DFT results

Task: estimate the PBEsol result for CaBi2O6 [#162] (+1% biaxial strain in the (10-10) plane).
Answer: atomic volume 15 Å3/atom

Q: What does r2SCAN give for Pd5Sn [#59]?
A: The atomic volume is 16 Å3/atom.

Task: estimate the PBEsol result for Pt4Cu3AgBi8 [#164].
Answer: atomic volume 22 Å3/atom

Q: What does SOGGA give for Y2FeC [#71] (+1% biaxial strain in the (001) plane)?
A: The atomic volume is 20 Å3/atom.

Task: estimate the PET-OMat-S (machine-learned potential) result for B2 IrAl.
Answer: atomic volume 14 Å3/atom

Q: What does PBEsol give for MgHf2N [#166] (started as R-3m)?
A: The atomic volume is 17 Å3/atom.

Q: What does PBEsol give for CaHgAl4Ge2 [#166]?
A: The atomic volume is 21 Å3/atom.

Task: estimate the r2SCAN+SOC result for Ru2In3Pb [#51].
Answer: atomic volume 22 Å3/atom

Task: estimate the HSE06 result for Bi-IV [#64].
Answer: atomic volume 32 Å3/atom
Measurements on Bi (R-3m) find a volume of 34.99 Å³/atom (4 K, diffraction).

Task: estimate the r2SCAN result for Mg2SnSe4 [#227] (-0.8% biaxial strain in the (001) plane).
Answer: atomic volume 25 Å3/atom

Q: What does r2SCAN give for LaFeSi [P4/nmm] (-3% biaxial strain in the (100) plane)?
A: The atomic volume is 19 Å3/atom.

Q: What does PBEsol give for La2Li2HfZrPt4 [#21]?
A: The atomic volume is 20 Å3/atom.